{"compound": "BaSiF", "space_group": "R-3m", "method": "r2SCAN", "energy above the convex hull [meV/atom]": 78, "energy of cohesion [eV per atom]": 4.77, "density ρ [g/cm^3]": 4.43}
{"compound": "LaRhO₃", "space_group": "Cmcm", "method": "r2SCAN", "conduction-band effective mass [m₀]": 1.80}
{"compound": "Sr₂Cu₁₂Zn₅", "space_group": "R3̄m", "method": "r2SCAN", "Sr-site V_zz [×10²¹ V/m²]": 3.80, "asymmetry parameter of the electric field gradient at Sr": 0.00, "magnitude of C_Q(Sr) [MHz]": 28.0, "highest-frequency Sr NQR line [MHz]": 4.67}
{"compound": "MgIn2VF6", "space_group": "Fm-3m", "method": "r2SCAN+U", "Mg-site V_zz [×10²¹ V/m²]": 0.00, "In-site V_zz [×10²¹ V/m²]": 0.00, "V-site V_zz [×10²¹ V/m²]": 0.00, "F-site V_zz [×10²¹ V/m²]": 5.63, "asymmetry parameter of the electric field gradient at F": 0.00}
{"compound": "LaNbRu", "space_group": "P4/nmm", "method": "r2SCAN", "remark": "metallic, and in good metals electrons carry most of the heat", "Pugh's ductility index (B/G)": 4.26, "compressional wave velocity [km/s]": 3.93, "sound velocity v_T (shear mode) [km/s]": 1.66, "Debye sound velocity v_D [km/s]": 1.88, "Θ_D [K]": 196, "minimum phonon thermal conductivity [W m-1 K-1]": 0.50}
{"compound": "ZrTiO4", "space_group": "P21212", "observed": "ZrTiO4 (alloy, Pbcn): Young's modulus = 161 GPa (impulse excitation on ceramics of several porosities); ZrTiO4 (columbite-type (alpha-PbO2), disordered cations, Pbcn): bulk modulus = 144 GPa (ceramic, 300 K, high-pressure x-ray diffraction); ZrTiO4 (orthorhombic, Pbcn): density = 5.15 g/cm³ (theoretical density from unit cell)", "method": "r2SCAN", "shear modulus [GPa]": 81.7, "tensile modulus [GPa]": 217, "Poisson's coefficient ν": 0.33, "density ρ [g/cm^3]": 4.95, "bulk modulus of elasticity [GPa]": 207, "universal anisotropic index": 0.34}
{"compound": "Sr₃Al₂Ge₄", "space_group": "C2/m", "method": "r2SCAN", "formation energy per atom [eV per atom]": -0.59}
{"compound": "Na3TbBi2S6", "space_group": "C2/m", "method": "r2SCAN", "electron effective mass m_n* (density of states) [m₀]": 1.5, "effective DOS N_c (T = 300 K) [cm⁻³]": 4.7e+19, "energy of the next conduction band above the lowest one [eV]": 0.77, "effective mass (holes) [m₀]": 0.70, "m_dh* [m₀]": 1.3, "N_V (300 K) [cm⁻³]": 3.5e+19}